Simulation summary

According to r2SCAN+D3(BJ), Nb₂WMoSe₈ (niobium tungsten molybdenum selenide) (Pmm2) (uniaxially strained by -2.25% along [001], zero transverse strain) has a calculated band gap of 0.0 eV.
At the PBE level, LuNbN₂F₂ (P4̄m2) (remark: doubtful) shows a hole mass (harmonic mean over directions) of 0.843 m_e.
According to r2SCAN+D3(BJ), W₅S₆Se₄ (Cm) (under biaxial strain of -2.4% in the (001) plane) has a lattice constant a of 15.44 Å, a lattice constant b of 3.146 Å, a lattice constant c of 11.40 Å, a density of 8.569 g/cm³, a mean distance to the nearest neighbour of 2.427 Å and a shortest distance from W to its first shell of neighbours of 2.393 Å.
According to PBEsol, Th2In (I4/mcm) has a volume of 29 Å³ per atom.
According to SevenNet-0 (machine-learned potential), SnGe₂SiO₈ (C2) (under biaxial strain of +1.5% in the (100) plane) has an energy relative to the unstrained cell of 0.811 meV/atom and a mean in-plane stress, positive in tension of 0.501 GPa.
According to r²SCAN, Fe (I4/mmm) has a volume of 12 Å³ per atom. In the lab, Fe (Im-3m) shows a volume of 11.64 Å³/atom (10 K, diffraction).
According to PBE, Ti (P6/mmm) has a lowest optical phonon at the zone centre (negative if imaginary) of 135.8 cm⁻¹.
At the GW (G0W0@PBE) level, Ga4SeS3 (P3m1) (-2.4% biaxial strain in the (0001) plane, other dimensions held) shows a calculated smallest direct gap of 2.990 eV.
According to PET-OMat-S (machine-learned potential), VPt₇Si₅Ge₃ (Pm) has a lowest optical phonon at the zone centre (negative if imaginary) of 38.72 cm⁻¹.
According to PBEsol, Cu₂ZnSnSe₄ (copper zinc tin selenide) (I4̄2m) (under biaxial strain of -0.8% in the (001) plane) has a volume of 23 Å³ per atom. When unstrained Cu2ZnSnSe4 (I-42m) is measured, the volume is 22.93 Å³/atom (diffraction).
At the MACE-MPA-0+D3(BJ) (machine-learned potential) level, Na₄Cl₃Br (I4/mmm) shows an elastic constant C44 of 12.09 GPa, a Poisson's ratio (Hill average) of 0.230, a longitudinal speed of sound in a polycrystal of 4.178 km/s, a transverse speed of sound in a polycrystal of 2.472 km/s and an elastic Debye temperature of 287.4 K.
At the PBE+D4 level, AlB2-type MgB₂ shows a density of states at the Fermi level of 0.233 states/eV per atom and a mean Fermi velocity of 8.370 10⁵ m/s.
According to PBEsol, Hf2NiCu (Amm2) has a lattice constant a of 4.066 Å, a lattice constant b of 3.225 Å, a lattice constant c of 9.814 Å, a density of 12.37 g/cm³, a mean distance to the nearest neighbour of 2.612 Å and a shortest distance from Hf to its first shell of neighbours of 2.670 Å.
According to PBE, RuCo₂NiSi₈ (ruthenium cobalt nickel silicide) (P2/m) (remark: doubtful: it includes the strain energy of another functional's geometry) has a formation energy of -0.4 eV per atom.
At the MACE-MPA-0 (machine-learned potential) level, the Co-Ni-Cu-Ga compound CoNiCuGa (F4̄3m) shows a volume of 12 Å³ per atom.
At the PBE level, Al (Fmmm) shows a density of states within about 0.4 eV of the Fermi level of 0.388 states/eV per atom.
At the PET-OMat-S+D3(BJ) (machine-learned potential) level, AgAuI₂ (silver gold iodide) (P3m1) shows a lowest optical phonon at the zone centre (negative if imaginary) of -43.40 cm⁻¹.
At the PBEsol level, Ca₂HfRuO₆ (calcium hafnium ruthenium oxide) (I4/m) shows a magnetic moment of 0.2 μB per atom.
According to PBE, MgZn3S4 (P-43m) (-0.5% biaxial strain in the (111) plane) has a calculated band gap of 2.3 eV. As measured, Zn0.75Mg0.25S (alloy, P63mc) has a band gap of 3.95 eV (film, 300 K, optical transmission).
At the PBE+D3(BJ) level, SbNbF₈ (Cmmm) shows a volume of 15 Å³ per atom.
At the r²SCAN level, the Mn-Pt-Co compound MnPtCo₂ (P4mm) shows a density of states within about 0.2 eV of the Fermi level of 0.679 states/eV per atom, a spin polarisation near the Fermi level of -27.95 % and a largest spin moment on one atom of 3.561 μB.
According to HSE06@PBE, Cs₂SiCl₂F₄ (I4/mmm) ((110) biaxial strain, ε∥ = +1%, ε⊥ = 0) has a calculated band gap of 6.9 eV.
According to GFN1-xTB (tight binding), SnSi3 (P-4m2) (-1% biaxial strain in the (110) plane) (remark: without LO-TO splitting) has a highest zone-center phonon of 465 cm⁻¹.
At the PBEsol level, InGa₂N₃ (indium gallium nitride) (Cmc2₁) ([100] axis strained uniaxially by -0.5%) shows a lattice constant a of 3.263 Å, a lattice constant b of 17.21 Å, a lattice constant c of 5.369 Å, a density of 6.527 g/cm³, a mean distance to the nearest neighbour of 1.974 Å and a shortest distance from Ga to its first shell of neighbours of 1.931 Å.